DFT results

PET-OMAD-S (machine-learned potential) run on yttrium magnesium platinum antimonide (YMg3Pt4Sb4) (P-43m) finished: atomic volume = 21.4 Å³ per atom
vdW-DF2 run on KInH2F4 (I422) finished: B0 = 31 GPa
LDA run on rhombohedral BS finished: calculated direct gap Eg,dir = 2.999 eV
r2SCAN run on spinel CdIn2O4 (Fd-3m), -0.5% uniaxial strain along [001] finished: atomic volume = 13.9 Å³ per atom; vs lab value: unstrained CdIn2O4 (Fd-3m): volume = 13.75 Å³/atom (diffraction)
PET-MAD-S 1.6 (machine-learned potential) run on intermetallic CaZn3Al4 (P4/mmm) finished: heat of formation = -0.22 eV atom⁻¹
MACE-MPA-0 (machine-learned potential) run on Al (P6/mmm) finished: atomic volume = 16.9 Å³ per atom; vs lab value: Al (Fm-3m): volume = 16.41 Å³/atom (diffraction)
r2SCAN+SOC run on zirconium palladium bismuth arsenide (Zr3Pd4Bi2As2) (I-42m) finished: hole effective mass (harmonic mean over directions) = 0.504 m_e, Zr3Pd4As4–Zr3Pd4Bi4 mixing energy (I-42m endmembers as reference) = 41.14 meV atom⁻¹
r2SCAN run on B6P2AsSb3 (P3m1) (remark: doubtful: the gap is so narrow that the bands may be inverted) finished: hole effective mass (harmonic mean over directions) = 0.296 m_e